First-principles data

Sn2TiO4 (P4_2/mbc), Ag dopant on a Sn site, 1 out of 8
functional: HSE06 hybrid DFT
calculated widest gap near the Fermi level: 1.584 eV
calculated gap between filled and empty levels: 0.000 eV
measured: Sn2TiO4 (P42/mbc): optical gap = 1.5 eV (roughly, the onset of the photovoltage, at an unstated temperature, by surface photovoltage spectroscopy, on a powder)

(110) V3W surface (Fm-3m), 10.6 Å thick film
functional: HISS
calculated band gap: 0.00 eV

(10-10) Hf2VN3 surface (P-3m1), 8.1 Å thick film
functional: HSE06 hybrid DFT
remark: doubtful
calculated band gap: 0.00 eV

La2NiRuO6 (P21/c), (010) surface, 5.6 Å film
functional: HSE06 hybrid DFT
remark: doubtful: the run may have ended in a false, metastable or unconverged electronic or spin state
net moment: 0.20 μB per atom

ZnMo2O7 (P2_1), W dopant on a Mo site (site 1 of 2), 12.5% W doping
functional: DFT (PBEsol)
lattice constant a: 5.922 Å
lattice constant b: 8.535 Å
lattice constant c: 7.998 Å
mean distance from the doped site to its 4 nearest neighbours: 1.780 Å
change in volume per atom: 0.092 %

LaIrAl (Pnma), neutral Ir vacancy, 24-atom cell
functional: HSE06 hybrid DFT
density of states within about 0.4 eV of the Fermi level: 0.477 states/eV per atom

NbRh (P2/m)
functional: DFT (PBEsol)
energy of formation: -0.41 eV per atom

(100) orthorhombic perovskite NaCoF3 surface, 8.4 Å thick film
functional: r2SCAN meta-GGA
remark: not the ground state
net moment: 0.60 μB per atom

Ga2AlPAs2 (C2), Mg dopant on a Ga site (next to 3 As and 1 P), 1 out of 12
functional: optB86b-vdW
calculated widest gap near the Fermi level: 1.169 eV
calculated gap between filled and empty levels: 0.000 eV

(001) FePt2 surface (I4_1/amd), 5.7 Å thick film
functional: PBEsol+SOC
density of states within about 0.2 eV of the Fermi level: 1.062 states/eV per atom
largest spin moment on one atom: 3.236 μB
largest orbital moment on one atom, in size: 0.085 μB

Ca3LaAu4 (Im-3m), neutral antisite La on the Au sublattice, 32-atom supercell
functional: r2SCAN meta-GGA
mean outward shift of the defect site's first shell of neighbours: 0.192 Å
largest shift of a host atom: 0.247 Å

In2Ga4PAs5 (P3m1)
functional: optB86b-vdW
calculated gap between filled and empty levels: 0.000 eV

CaYNi2As2 (P-3m1), neutral missing Ca atom, 24-atom supercell
functional: r2SCAN meta-GGA
mean outward shift of the defect site's first shell of neighbours: -0.011 Å
largest shift of a host atom: 0.031 Å

(010) Rb2LiVS4 surface (Fddd), 9.8 Å thick film
functional: DFT-LDA
electron affinity: 4.20 eV

NbCo2Al3 (P4/mmm), Cd dopant on an Al site (8-fold site), 1 out of 12
functional: r2SCAN meta-GGA
substitution energy: 2.57 eV

PuI3 (Cmcm), two-dimensional (2D) nanosheet, 2 layers thick
functional: rVV10+U
net moment: 1.26 μB per atom